First-principles data

Crystal & Space group & Theory & Result & observed \\
\hline
RbZnPuSe3 & Cmcm & r²SCAN+rVV10 & VB effective density of states at 300 K 4.4e+19 cm⁻³; energy separation to the next valence band of the same spin 0.10 eV; absolute energy difference between the majority- and minority-spin VBMs 1.28 eV & - \\
NBrCl & P-1 & r²SCAN+rVV10 & absolute value of eQV_zz/h at the chlorine nucleus 51.4 MHz; position of the highest-frequency peak in the chlorine NQR spectrum 26.5 MHz & - \\
HfGeCl6 & P-31c & r²SCAN+rVV10 & average Hf Bader charge 2.47 e; average Ge Bader charge 1.21 e; average Cl Bader charge -0.61 e & - \\
ZnInGaSe4 & I-4 & r²SCAN+rVV10 & B/G ratio 1.85; longitudinal acoustic velocity 3.75 km s⁻¹; shear sound velocity 2.10 km s⁻¹; average sound velocity 2.34 km s⁻¹; θ_Debye 238 K; theoretical minimum κ_L 0.52 W/m·K & - \\
Fr5PaSe5 & C2/m & r²SCAN+rVV10 & Pa 6d electron count per atom (filled states) 2.7; Pa 5f electron count per atom (filled states) 1.7; occupied Pa 5f band centre relative to the VBM -0.84 eV; Se 4p electron count per atom (filled states) 4.9; occupied Se 4p band centre relative to the VBM -1.20 eV & - \\
β-tridymite SiO2 & P63/mmc & r2SCAN & B/G ratio 2.74; longitudinal acoustic velocity 10.9 km s⁻¹; shear sound velocity 5.41 km s⁻¹; average sound velocity 6.07 km s⁻¹; θ_Debye 704 K; theoretical minimum κ_L 1.8 W/m·K & SiO2 (C2/c): mean speed of sound 5.042 km/s (measured elastic constants); SiO2 (amorphous): transverse speed of sound 3.76 km/s, Debye temperature 494 K (from elastic constants, Spectrosil fused silica, sound velocities); SiO2 (amorphous, fused quartz): longitudinal speed of sound 5970 m/s (ultrasound) \\
Ca3Zn4Si4 & Immm & r2SCAN & average interband contribution to Im(ε) in the 800–2500 nm range 12 & - \\
Y5SnS5 & C2/m & r²SCAN+rVV10 & electronic density of states at the Fermi level N(E_F) 0.19 per eV per atom & - \\
Pb4Pt2Sb2O13 & Imm2 & r2SCAN & theoretical minimum direct band gap with spin-orbit coupling 0.39 eV & - \\
Hf3Co6Ga2 & Im-3m & r2SCAN & absolute value of eQV_zz/h at the cobalt nucleus 19.0 MHz; position of the highest-frequency peak in the cobalt NQR spectrum 4.01 MHz; Ga-site V_zz 6.78 ×10²¹ V/m²; asymmetry parameter of the electric field gradient at Ga 0.00; absolute value of eQV_zz/h at the gallium nucleus 28.0 MHz; position of the highest-frequency peak in the gallium NQR spectrum 14.0 MHz & - \\
YCu6O8Br & Fm-3m & r2SCAN & imaginary part of the interband dielectric function at 3 eV 5.0; imaginary part of the interband dielectric function at 5 eV 2.0 & - \\
Fr2LiPuBr6 & Fm-3m & r²SCAN+rVV10 shifted to the HSE06 gap & static index of refraction (electronic only) 1.75; high-frequency dielectric constant ε_∞ 3.07; refractive index at 589 nm 1.78; reciprocal dispersive power 43; photon energy hν at the 1 per micron onset of direct absorption 3.73 eV; theoretical E_onset − E_g 0.37 eV & - \\
CoMn3O8 & R-3m & r²SCAN+U & VB effective density of states at 300 K 1.3e+21 cm⁻³; energy separation to the next valence band of the same spin 0.00 eV; absolute energy difference between the majority- and minority-spin VBMs 0.11 eV & - \\
CaAu5Ge2 & Immm & r2SCAN & atomic volume 20.0 A^3/atom & - \\
CaZn6Ga6 & Immm & r2SCAN & real part of the dielectric function at 633 nm -30; ε_2 at 633 nm 31 & - \\
C9H16O4 & P-1 & r²SCAN+rVV10 & average electron effective mass 12.00 m0 & - \\